How well do first-principles methods describe CaFCl (P4/nmm)?

Volume: calculated: r²SCAN+D3(BJ) 16.85 Å³/atom; DFT-LDA 15.79 Å³/atom; MACE-MPA-0 (machine-learned potential) 17.41 Å³/atom; optB88-vdW 17.25 Å³/atom; DFT (PBE) 17.64 Å³/atom | experiment: 17.23 Å³/atom (diffraction)
Lattice constant c: calculated: DFT-LDA 6.631 Å | experiment: 6.81 Å (rorisite); 6.818 Å (PbFCl type, single crystal, X-ray diffraction); 6.809 Å (PbFCl type); 6.84 Å (PbFCl type)
Lattice constant a: calculated: DFT-LDA 3.78 Å | experiment: 3.894 Å; 3.89 Å (X-ray diffraction); 3.9 Å (PbFCl type)